DFT results

trigonal ordered GaSe0.25S0.75 (#156), +1% isotropic strain within the (0001) plane | PET-OMat-S+D3(BJ) (machine-learned potential) | atomic volume: 22.6 Å³/atom
orthorhombic ordered Sn0.3Ge0.3Si0.4 (#44), +1.2% isotropic strain within the (100) plane | GFN1-xTB (tight binding) | atomic volume: 25.9 Å³/atom
orthorhombic B2AlAs3 (#44) | vdW-DF | atomic volume: 17.7 Å³/atom
rhombohedral strontium titanium oxide (SrTiO3) (#160) | GGA-PBE | atomic volume: 12.4 Å³/atom; vs measured: SrTiO3 (Pm-3m): volume 11.85 Å³/atom (diffraction)
rhombohedral AgLi3Se2 (#166) | PET-MAD-S 1.6 (machine-learned potential) | atomic volume: 17.7 Å³/atom
HfZrGe2O8 (Pmmm) | r²SCAN | atomic volume: 11.2 Å³/atom
monoclinic ordered ScGa0.5Al0.5O3 (#8), -1.5% [100] uniaxial strain | SevenNet-0 (machine-learned potential) | atomic volume: 11.2 Å³/atom
monoclinic Sc2BiFeO6 (#8) | GGA-PBEsol | atomic volume: 16.9 Å³/atom